crystal & space group & case & theory & remark & calculated band gap [eV] & measured \\
\hline
MgSb2O6 (magnesium antimonate) & #162 & - & r2SCAN meta-GGA & - & 3.01 & MgSb2O6 (P42/mnm): optical gap = 4.3 eV (powder, optical) \\
CrV2CN2 & I4/mmm & - & PBEsol+DMFT & not the ground state & 0.00 & - \\
LaZn2Si2N & #65 & in the LaMn2Si2N lattice & GGA-PBEsol & - & 0.00 & - \\
WMo2S2Se2Te2 & #156 & -3% (0001) biaxial strain, out-of-plane dimension fixed & PBE0 & - & 0.74 & - \\